formula; space group; case; experiment; theory; remark; result
trigonal CrH₆LiRb₂; P3̄m1; -; -; PBEsol; -; "speed of sound (longitudinal, polycrystalline) 3.394 km/s; v_t (polycrystal) 1.944 km/s; θ_D^el 261.7 K"
rhombohedral Ba₂BiO₆Sc; R3̄; at the lattice parameters of Pb₂ScBiO₆; -; TASK; -; CBM effective mass 0.51 m₀
hexagonal PbTe; P6₃/mmc; B4-type starting model; -; PBEsol; -; "elastic modulus C11 44.99 GPa; elastic modulus C12 47.47 GPa; elastic modulus C13 5.84 GPa; elastic modulus C33 95.48 GPa; elastic modulus C44 8.42 GPa; energy relative to the NiAs-type phase 97.77 meV/atom"
rhombohedral Br₆Ca₂LiNa; R3; -; -; PBEsol; -; orientationally averaged effective hole mass (harmonic average) 0.988 m₀
trigonal Ag₄In₃Sn₃; P3m1; -; -; PET-OMat-S (machine-learned potential); without LO-TO splitting; highest optical phonon frequency at Γ 149 cm⁻¹
rhombohedral Br₆SnZn; R3̄; -; -; PBEsol; -; calculated bandgap energy 0.85 eV
trigonal GeS₃Tl; P3̄1m; -; -; LDA; -; mean atomic volume 21.9 Å³ per atom
cubic F₆KSb; Fm3̄m; [001] axis strained uniaxially by +0.5%; -; PET-MAD-S 1.6+D3(BJ) (machine-learned potential); -; "strain energy 0.098 meV/atom; stress along the uniaxial loading direction (positive for tension) 0.268 GPa"
orthorhombic AlHf₂Zn; Pmmm; -; -; PBEsol; -; bulk modulus K 117 GPa
Sc2CoPb; P4/mmm; -; -; r2SCAN; doubtful: it relaxed to a cell whose proportions differ from the given one's by over 8%; bulk modulus K 81 GPa
tetragonal Gd₂MoO₆; I4̄2m; 8 GPa; Gd2MoO6 (C2/c) at ambient pressure: band gap = 3.28 eV (powder, absorption edge from reflection spectrum); r2SCAN; -; calculated bandgap energy 3.45 eV
rhombohedral OScSi; R3̄m; at the lattice parameters of YSiO; -; mBJ; -; "orientationally averaged effective hole mass (harmonic average) 1.333 m₀; median optical excitation energy 3.250 eV"
Hf2VSe4Te2; Cm; -; -; HSE06+D3(BJ); -; maximum local spin moment 1.846 Bohr magnetons
orthorhombic Al₂Co₂PtTi; Amm2; -; -; MS-B86bl; -; "density of electronic states g(E) within roughly 0.2 eV on either side of the Fermi level 0.340 states/eV per atom; spin polarization near the Fermi level 74.26 %; maximum local spin moment 1.150 Bohr magnetons"
triclinic C₄H₆N₄O₃S₂; P1̄; -; -; r²SCAN+D4; -; calculated bandgap energy 3.57 eV
rhombohedral Mo₃NbTa₂; R3̄m; at the lattice parameters of Hf₂NbMo₃; -; r2SCAN; -; "density of electronic states g(E) within roughly 0.2 eV on either side of the Fermi level 0.636 states/eV per atom; Hill-averaged shear modulus G_H 64.16 GPa; modulus of elasticity (Hill average) 172.2 GPa; elastic modulus C11 277.8 GPa; elastic modulus C12 148.4 GPa; elastic modulus C13 127.4 GPa"
orthorhombic O₆Pb₂SnZr; Pmm2; +1% (001) biaxial strain; -; SevenNet-l3i5+D3(BJ) (machine-learned potential); -; mean atomic volume 14.6 Å³ per atom
triclinic Ba₃F₈O₆PbW₂; P1; -; -; r2SCAN; -; formation energy per atom -3.22 eV/atom
Hf2FeN; P63/mmc; -; -; TM; -; "density of electronic states g(E) within roughly 0.2 eV on either side of the Fermi level 0.367 states/eV per atom; spin polarization near the Fermi level -0.82 %; maximum local spin moment 1.361 Bohr magnetons"
orthorhombic AlPZr₃; Cmcm; -; -; r2SCAN; -; "density of electronic states g(E) within roughly 0.2 eV on either side of the Fermi level 0.716 states/eV per atom; Hill-averaged shear modulus G_H 50.27 GPa; modulus of elasticity (Hill average) 131.5 GPa; Poisson's ratio from the Hill-averaged bulk and shear moduli 0.308; speed of sound (longitudinal, polycrystalline) 5.828 km/s; v_t (polycrystal) 3.069 km/s"
rhombohedral Co₃CuPt; R3m; 10 GPa; -; PBEsol; -; "density of electronic states g(E) within roughly 0.2 eV on either side of the Fermi level 0.916 states/eV per atom; spin polarization near the Fermi level -65.31 %; maximum local spin moment 1.706 Bohr magnetons"
tetragonal Co₄Ge₆V; I4̄2m; -; -; PET-OMat-S (machine-learned potential); -; formation energy per atom -0.12 eV/atom
MgSc2S4; R-3m; on the lattice of MgAl2S4; unstrained MgSc2S4 (Fd-3m): band gap = 3.0 eV (powder, 300 K, optical); r²SCAN+D3(BJ); -; calculated lowest direct bandgap 2.170 eV
monoclinic AgCuIn₄; C2/m; -; -; HISS; -; calculated bandgap energy 0.00 eV
tetragonal Co₄GeMn₂Si; P4/mmm; -; -; r2SCAN; -; "density of electronic states g(E) within roughly 0.2 eV on either side of the Fermi level 0.291 states/eV per atom; spin polarization near the Fermi level 92.91 %; Hill-averaged shear modulus G_H 117.4 GPa; modulus of elasticity (Hill average) 299.9 GPa; elastic modulus C11 406.8 GPa; elastic modulus C12 94.74 GPa"
monoclinic Al₂GaHf₂W; C2/m; -; -; r2SCAN; -; density of electronic states g(E) within roughly 0.2 eV on either side of the Fermi level 0.542 states/eV per atom
orthorhombic AgSe₃SrY; Cmcm; +1% (100) biaxial strain; -; r2SCAN; -; "longest center-to-vertex distance in the Y coordination polyhedron 2.975 Å; out-of-plane strain normal to (100) -0.541 %"
A15 IrTi₃; Pm3̄n; [001] axis strained uniaxially by +2%; -; PBEsol; -; "density of electronic states g(E) within roughly 0.2 eV on either side of the Fermi level 1.323 states/eV per atom; strain energy 1.016 meV/atom; stress along the uniaxial loading direction (positive for tension) 1.379 GPa"
tetragonal SiTa₂; I4/mcm; [100] axis strained uniaxially by -0.8%; -; PBEsol; -; mean atomic volume 15.8 Å³ per atom
CaOsN3; Cmcm; -; -; PBEsol; -; formation energy per atom -0.18 eV/atom
B2 CoFe; Pm3̄m; +4.5% biaxial (110) strain at constant perpendicular cell length; unstrained CoFe (Pm-3m): saturation moment per atom = 2.5 μB (0 K); HSEsol; -; magnetization M 2.50 Bohr magnetons per atom
tetragonal As₂KMg₄P; P4/mmm; -; -; MACE-MPA-0 (machine-learned potential); -; formation energy per atom -0.62 eV/atom